DFT results

[GGA-PBEsol] Mg2CdHgTe4 (space group P3m1, #156): compression modulus = 39 GPa
[GGA-PBEsol] LaYTl2TeS3 (space group Pm, #6): compression modulus = 32 GPa
[PET-OMat-S (machine-learned potential)] Tl3TaTe4 (space group I-43m, #217): compression modulus = 15 GPa
[GGA-PBEsol] potassium bismuth double tungstate (space group I-4, #82): compression modulus = 75 GPa
[GGA-PBEsol] LuNa2GaS4 (space group I-4, #82): compression modulus = 27 GPa
[r²SCAN] MoP (space group P-6m2): compression modulus = 229 GPa [expt.: bulk modulus = 213 GPa (WC-type hexagonal, powder, 300 K, high-pressure synchrotron XRD)]
[GGA-PBEsol] PtTiCuAl (space group P42/mmc): compression modulus = 174 GPa
[PET-MAD-S 1.6 (machine-learned potential)] HfZr3Ga4Sb4 (space group I4mm): compression modulus = 82 GPa
[PET-OMat-S+D3(BJ) (machine-learned potential)] Al6AsN5 (space group P31m, #157): compression modulus = 164 GPa
[GGA-PBEsol] In3AlAs2P2 (space group Fmm2, #42): compression modulus = 65 GPa
[GGA-PBEsol] Zr5NbN6 (space group P-6m2, #187): compression modulus = 275 GPa
[MACE-MPA-0 (machine-learned potential)] TiVP (space group Pmmn, #59) (remark: doubtful): compression modulus = 211 GPa
[HSEsol] YScAu (space group I4mm, #107): compression modulus = 75 GPa
[PET-MAD-S 1.6 (machine-learned potential)] V3PtN (space group Pm-3m, #221): compression modulus = 226 GPa
[GGA-PBEsol] AlB2PAs2 (space group Imm2): compression modulus = 116 GPa
[PET-MAD-S 1.6+D3(BJ) (machine-learned potential)] NaAlP2S6 (space group C2, #5): compression modulus = 30 GPa